DFT results

We ran r²SCAN+U on O10 P3 V2 [P21/m] and found that its net magnetization is 0.0 μ_B/atom.

We ran DFT (r2SCAN) on Er1 Ir1 P1 [Pnma] (remark: 4f moments left out) and found that its net magnetization is 0.0 μ_B/atom.

When Se1 Te1 Zn2 [R3m] is calculated with DFT (r2SCAN), the net magnetization is 0.0 μ_B/atom.

We ran DFT (r2SCAN) on In2 Nb5 [I4/mmm] and found that its net magnetization is 0.0 μ_B/atom.

When ZnFeRhO4 [Imma] is calculated with r²SCAN+U, the net magnetization is 0.0 μ_B/atom.

We ran r²SCAN+rVV10 on α-BiBr [C2/m] and found that its net magnetization is 0.0 μ_B/atom.

When ZnMn4S8 [R-3m] is calculated with DFT (r2SCAN), the net magnetization is 0.3 μ_B/atom.

We ran r²SCAN+rVV10 on Hf1 Pd5 [C2/m] and found that its net magnetization is 0.0 μ_B/atom.

We ran hybrid DFT (HSE06) on Cu2 K2 Sn1 Te4 [Fmm2] and found that its net magnetization is 0.0 μ_B/atom.

When Cd1 In4 P4 Se1 [R3m] is calculated with r²SCAN+rVV10, the net magnetization is 0.0 μ_B/atom.

We ran hybrid DFT (HSE06) on Ge2 O6 Si1 [P42/mnm] and found that its net magnetization is 0.0 μ_B/atom.

We ran r²SCAN+rVV10 on Au2(SeO3)2(SeO4) [Cmc21] and found that its net magnetization is 0.0 μ_B/atom.

We ran DFT (r2SCAN) on La12 Ni6 Zn1 [Im-3] and found that its net magnetization is 0.0 μ_B/atom.

When Na2 O6 Te1 Ti1 [R3] is calculated with DFT (r2SCAN), the net magnetization is 0.0 μ_B/atom.

We ran r²SCAN+rVV10 on Al1 Gd1 Ge2 Zn1 [P3m1] (remark: the magnetic order is undecided) and found that its net magnetization is 0.0 μ_B/atom.

We ran DFT (r2SCAN) on O4 Sn1 Ti1 [Cmmm] and found that its net magnetization is 0.0 μ_B/atom.

We ran DFT (r2SCAN) on Na1 Nb2 O7 Sr2 [I4/mmm] and found that its net magnetization is 0.1 μ_B/atom.

We ran DFT (r2SCAN) on B2 Mn5 Si1 [I4/mcm] and found that its net magnetization is 1.2 μ_B/atom. In experiments on B2 Mn5 Si1 (I4/mcm), the saturation moment per atom is 0.7664 μB (polycrystal, 5 K, SQUID magnetometry).

We ran DFT (r2SCAN) on SrPt3Ag2 [P6/mmm] and found that its net magnetization is 0.0 μ_B/atom.

When Cu1 Mg16 P16 Sr7 [Cm] is calculated with r²SCANh, the net magnetization is 0.0 μ_B/atom.

When Gd3 Mg1 O1 [Pm-3m] is calculated with DFT (r2SCAN), the net magnetization is 0.0 μ_B/atom.

When gallium fluoride (GaF3) [C2/m] is calculated with DFT (r2SCAN), the net magnetization is 0.0 μ_B/atom.

We ran DFT (r2SCAN) on C4 Ni1 Ti6 [C2/m] (remark: the magnetic order is undecided) and found that its net magnetization is 0.0 μ_B/atom.

When Ba1 Ga1 Na1 S3 [Pnma] is calculated with hybrid DFT (HSE06), the net magnetization is 0.0 μ_B/atom.